Relaxed structures from a DFT study of Co on Si's site in SiC (F-43m)

They can include metastable forms and reference structures, such as a clean host or a free molecule. Learned potentials proposed many of the starting structures, and made any amorphous part.

A periodic cell (C36CoSi35, charge +1), relaxed in DD-RSH-CAM:
72
Lattice="0 -4.3567 8.7134 8.7134 0 4.3567 -4.3567 8.7134 0" pbc="T T T"
C -1.092 3.27 1.093
C 1.17 1.167 1.168
Si 2.202 -0.018 2.198
Si -0.017 2.196 2.198
Si -2.179 4.356 2.188
Si 0 6.527 2.176
C 1.094 -1.089 3.273
C -1.093 1.094 3.272
C 3.278 1.092 3.276
C 1.097 3.274 3.278
C -1.088 5.445 3.268
C 3.265 5.44 3.266
C 1.086 7.62 3.263
Si 2.16 6.515 4.334
Si 0.004 0.006 4.355
Si 4.362 -0.002 4.361
Si -2.183 2.184 4.359
Si 2.183 2.178 4.362
Si 6.516 2.198 4.378
Si -0.001 4.359 4.354
Si 4.352 4.359 4.362
Si -2.169 6.537 4.357
C 3.271 -1.087 5.444
C 1.091 1.09 5.442
C 5.44 1.094 5.45
C -1.08 3.261 5.437
C 3.267 3.27 5.447
C -3.264 5.448 5.441
C 5.447 5.44 5.45
C 1.09 5.442 5.45
C 3.196 7.551 5.521
Si 0.02 -2.159 6.515
Si 4.359 -2.173 6.53
Si 2.183 0.006 6.529
Si 0.004 2.175 6.534
Si 4.351 2.185 6.54
Si -2.161 4.375 6.515
Si 2.181 4.354 6.537
Si 6.516 0.022 6.553
Si 4.381 6.517 6.557
C 1.094 -1.086 7.618
C 5.437 -1.093 7.631
C -1.083 1.08 7.62
C 3.265 1.091 7.622
C -3.194 3.192 7.552
C 1.086 3.267 7.621
C 5.443 3.268 7.627
C -1.085 5.448 7.619
C 3.264 5.44 7.632
Co 0.002 -4.352 8.714
Si 2.198 -2.16 8.693
Si 6.535 -2.178 8.713
Si 0.004 -0.005 8.716
Si 4.351 0.006 8.71
Si -2.159 2.157 8.737
Si 2.172 2.174 8.706
Si -0.002 4.353 8.706
Si 4.359 4.353 8.718
C 5.436 -3.265 9.794
C 3.277 -1.08 9.807
C 7.619 -1.08 9.793
C 1.088 1.085 9.8
C 5.447 1.087 9.801
C -1.085 3.264 9.803
C 3.261 3.263 9.796
Si 4.358 -2.178 10.893
Si 2.174 -0.002 10.887
Si 6.535 0.001 10.894
Si 4.331 2.159 10.872
Si 2.158 4.337 10.871
C 7.548 -3.194 11.904
C 5.438 -1.081 11.979
